compound	space group	system	method	remark	result	experiment
orthorhombic CdK₂Sn	#63	-	r²SCAN	-	G_Hill 9.18 GPa; isotropic Young's modulus in the Voigt–Reuss–Hill (VRH) scheme 22.99 GPa; Poisson's ratio (Voigt–Reuss–Hill average) 0.252; longitudinal acoustic velocity (polycrystalline average) 2.856 km s⁻¹; transverse sound velocity vt of the polycrystalline aggregate 1.644 km s⁻¹	-
YLu2Au3	P4/mmm	-	PET-OMAD-S (machine-learned potential)	-	G_Hill 33.79 GPa; isotropic Young's modulus in the Voigt–Reuss–Hill (VRH) scheme 90.52 GPa; elastic constant C11 133.6 GPa; elastic constant C12 73.56 GPa; elastic constant C13 73.73 GPa; elastic constant C33 136.2 GPa	-
triclinic C₈H₉N₃O₂Se₂	#2	in the C₈H₉N₃O₂S₂ lattice	rVV10	-	G_Hill 8.67 GPa; isotropic Young's modulus in the Voigt–Reuss–Hill (VRH) scheme 23.25 GPa; Poisson's ratio (Voigt–Reuss–Hill average) 0.340	-
tetragonal Ce₃NZn	#123	-	SevenNet-0 (machine-learned potential)	doubtful: it relaxed to a cell whose proportions differ from the given one's by over 8%	G_Hill 33.25 GPa; isotropic Young's modulus in the Voigt–Reuss–Hill (VRH) scheme 85.66 GPa; elastic constant C11 99.24 GPa; elastic constant C12 57.63 GPa; elastic constant C13 41.86 GPa; elastic constant C33 125.5 GPa	-
trigonal HfP₂Rh₂	#164	-	PET-OMat-S (machine-learned potential)	-	G_Hill 64.01 GPa; isotropic Young's modulus in the Voigt–Reuss–Hill (VRH) scheme 171.5 GPa; elastic constant C11 250.0 GPa; elastic constant C12 144.8 GPa; elastic constant C13 140.6 GPa; elastic constant C33 254.1 GPa	-
rhombohedral ordered CdS₀.₄Se₀.₂Te₀.₄	#166	-	PET-MAD-S 1.6 (machine-learned potential)	-	G_Hill 27.99 GPa; isotropic Young's modulus in the Voigt–Reuss–Hill (VRH) scheme 73.09 GPa; elastic constant C11 96.41 GPa; elastic constant C12 44.93 GPa; elastic constant C13 44.91 GPa; elastic constant C33 102.5 GPa	-
trigonal Ba₃CoLa₆Ru₂	#162	-	MACE-MPA-0 (machine-learned potential)	-	G_Hill 9.40 GPa; isotropic Young's modulus in the Voigt–Reuss–Hill (VRH) scheme 24.77 GPa; elastic constant C11 44.73 GPa; elastic constant C12 22.18 GPa; elastic constant C13 13.14 GPa; elastic constant C33 27.31 GPa	-
MnSnCl6	P312	-	MACE-MPA-0 (machine-learned potential)	not the ground state	G_Hill 15.50 GPa; isotropic Young's modulus in the Voigt–Reuss–Hill (VRH) scheme 39.66 GPa; elastic constant C11 51.44 GPa; elastic constant C12 20.34 GPa; elastic constant C13 17.40 GPa; elastic constant C33 56.63 GPa	-
cubic OPt₃Zr	#221	-	r²SCAN	-	G_Hill 27.42 GPa; isotropic Young's modulus in the Voigt–Reuss–Hill (VRH) scheme 78.54 GPa; elastic constant C11 338.6 GPa; elastic constant C12 120.1 GPa; elastic constant C44 5.03 GPa; Poisson's ratio (Voigt–Reuss–Hill average) 0.432	-
CaB2O4	Cccm	-	r²SCAN	-	G_Hill 76.45 GPa; isotropic Young's modulus in the Voigt–Reuss–Hill (VRH) scheme 188.6 GPa; Poisson's ratio (Voigt–Reuss–Hill average) 0.234; longitudinal acoustic velocity (polycrystalline average) 8.443 km s⁻¹; transverse sound velocity vt of the polycrystalline aggregate 4.977 km s⁻¹	-
rhombohedral CaO₃Sn	#148	-	GGA-PBEsol	-	G_Hill 57.67 GPa; isotropic Young's modulus in the Voigt–Reuss–Hill (VRH) scheme 151.0 GPa; elastic constant C11 241.0 GPa; elastic constant C12 123.1 GPa; elastic constant C13 78.93 GPa	CaO3Sn (Pnma): shear modulus = 89.3 GPa (powder, ultrasonic interferometry)
tetragonal As₄GaIn₂Sb	#121	-	MACE-MPA-0 (machine-learned potential)	-	G_Hill 7.57 GPa; isotropic Young's modulus in the Voigt–Reuss–Hill (VRH) scheme 21.54 GPa; elastic constant C11 57.50 GPa; elastic constant C12 43.09 GPa; elastic constant C13 41.82 GPa; elastic constant C33 49.69 GPa	-
tetragonal CoFe₂Ni₉	#123	-	MACE-MPA-0 (machine-learned potential)	-	G_Hill 104.5 GPa; isotropic Young's modulus in the Voigt–Reuss–Hill (VRH) scheme 269.4 GPa; elastic constant C11 307.8 GPa; elastic constant C12 166.8 GPa; elastic constant C13 166.2 GPa; elastic constant C33 307.0 GPa	-
PbMgSeTe	Pmn21	-	PET-OMat-S (machine-learned potential)	-	G_Hill 10.48 GPa; isotropic Young's modulus in the Voigt–Reuss–Hill (VRH) scheme 27.32 GPa; Poisson's ratio (Voigt–Reuss–Hill average) 0.304; longitudinal acoustic velocity (polycrystalline average) 2.556 km s⁻¹; transverse sound velocity vt of the polycrystalline aggregate 1.357 km s⁻¹; ΘD (elastic) 142.2 K	-
tetragonal C₂Cr₂Hf₃N₃	#107	-	PET-OMat-S (machine-learned potential)	-	G_Hill 136.0 GPa; isotropic Young's modulus in the Voigt–Reuss–Hill (VRH) scheme 341.3 GPa; elastic constant C11 424.2 GPa; elastic constant C12 158.8 GPa; elastic constant C13 119.0 GPa; elastic constant C33 445.7 GPa	-
CdBe3S3Te	R3m	-	PET-OMat-S (machine-learned potential)	-	G_Hill 35.01 GPa; isotropic Young's modulus in the Voigt–Reuss–Hill (VRH) scheme 89.35 GPa; elastic constant C11 126.5 GPa; elastic constant C12 52.67 GPa; elastic constant C13 33.49 GPa; elastic constant C33 110.5 GPa	-